Tl2HgGeSe4 (I-42m): theory against experiment

Density
- calculated, r²SCAN: 7.39 g/cm³
- calculated, r²SCAN+rVV10: 7.66 g/cm³
- lab: 7.716 g/cm³ (tetragonal, calculated from X-ray cell)

Band gap
- calculated, r²SCAN+rVV10: 0.88 eV
- calculated, HSE: 1.17 eV
- calculated, DD-RSH-CAM with spin-orbit coupling: 1.04 eV
- calculated, HSE06 with spin-orbit coupling: 0.95 eV
- calculated, r²SCAN: 1.10 eV
- lab: 1.28 eV (tetragonal I-42m, 300 K, optical absorption)